Calculated properties

| Formula | Symmetry | Case | Method | Remark | Result | measured |
|---|---|---|---|---|---|---|
| Li2Lu2Pd2SnSi | R3m | on the lattice of Li2Lu2Pd2SiGe | DFT-r2SCAN | - | bulk modulus B 128 GPa | - |
| AlAu3Sr2Ge4 | P-4m2 | uniaxial [001] strain of +1.6% | WC | - | DOS within ~0.2 eV of E_F 0.308 states/eV per atom | - |
| Zr3B2 | P4/mbm | - | DFT-PBEsol | - | formation energy -0.50 eV atom⁻¹ | - |
| MgAg2Cl2I2 | I4/mmm | P = 1.5 GPa | MACE-MPA-0 (machine-learned potential) | - | volume per atom 27.3 Å³/atom | - |
| ReMoTiS6 | P3m1 | lattice parameters set to TiMoReSe6 values | DFT-HSE06 | - | calculated band gap 0.00 eV | - |
| MgGeIn2Sb2O8 | Cm | on the lattice of MgGeAl2In2O8 | DFT-HSE06 | - | calculated band gap 2.21 eV | - |
| TaNb3As4 | P21/m | at 3 GPa | WC | - | DOS within ~0.4 eV of E_F 0.627 states/eV per atom | - |
| CaBa2B2O6 | R-3m | - | GW (G₀W₀@PBE) | - | calculated smallest direct gap 6.221 eV | - |
| ZrTiIr | Imma | -0.5% biaxial strain in the (001) plane | PET-MAD-S 1.6 (machine-learned potential) | - | E_strained − E_unstrained 0.498 meV atom⁻¹; average of the two in-plane principal stresses (tension taken as positive) -0.873 GPa | - |
| Cd2SnGeP2Bi2 | C2 | - | PET-OMat-S (machine-learned potential) | - | volume per atom 30.7 Å³/atom | - |
| Co2SrO3 | Cmmm | applied [001]–[010] shear of +3.38% | DFT-r2SCAN | - | calculated band gap 0.00 eV | - |
| RbFeCl3 | Pm-3m | -1.5% uniaxial strain along [001] | DFT-r2SCAN | doubtful: the cells may be in different spin or electronic states, so their differences needn't come from the stated change | calculated band gap 0.00 eV | - |
| Cu2Sc2Ba3O5S2 | I4/mmm | ε_biax = -0.5% in the (110) plane | DFT-r2SCAN | - | average electron effective mass 0.46 m₀ | - |
| ZnSrF4 | Cmcm | - | DFT-HSE06 | - | calculated smallest direct gap 6.467 eV | - |
| TiCdO3 | Pnma | uniaxial [001] strain of -1.6% | DFT-r2SCAN | - | volume per atom 11.0 Å³/atom | unstrained TiCdO3 (Pna21): volume 11.03 Å³/atom (diffraction) |
| Zn3CdS3Se | P3m1 | - | WC | - | average electron effective mass 0.13 m₀ | - |
| Ga4Fe5Mn | P4/mmm | - | DFT-PBEsol | - | bulk modulus B 205 GPa | - |
| IrSeF | P3m1 | lattice parameters set to IrSF values | DFT (LDA) | doubtful: it relaxed to a cell whose proportions differ from the given one's by over 8% | G_H 41.93 GPa; Hill-averaged Young's modulus 114.8 GPa; C11 271.7 GPa; C12 129.7 GPa; C13 126.3 GPa; C33 133.1 GPa | - |
| C10H8BrN3O2 | P21/m | -1% biaxial strain in the (001) plane | EV93 | - | calculated band gap 2.47 eV | - |
| SrCuSb | P4/nmm | - | DFT-PBEsol | doubtful: differences from other cells or methods may come from unequal k-meshes, smearings or other settings; without LO-TO splitting | highest optical phonon frequency at Γ 156 cm^-1 | - |
| NiIr8 | I4/mmm | - | GFN1-xTB (tight binding) | - | G_H 68.11 GPa; Hill-averaged Young's modulus 179.7 GPa; C11 282.0 GPa; C12 107.6 GPa; C13 111.0 GPa; C33 269.0 GPa | - |
| Zr2As2Te | Immm | - | DFT (LDA) | - | calculated band gap 0.00 eV | - |
| CdCaPH | P63mc | +2% biaxial (0001) strain at constant perpendicular cell length | r2SCAN-L | - | m_h* (harmonic average over directions) 0.721 m₀; E_strained − E_unstrained 6.199 meV atom⁻¹; average of the two in-plane principal stresses (tension taken as positive) 2.658 GPa | - |
| BaGe3O4 | P-62c | +2.4% biaxial (10-10) strain at constant perpendicular cell length | GW (G₀W₀@HSE06) | - | calculated smallest direct gap 3.830 eV | - |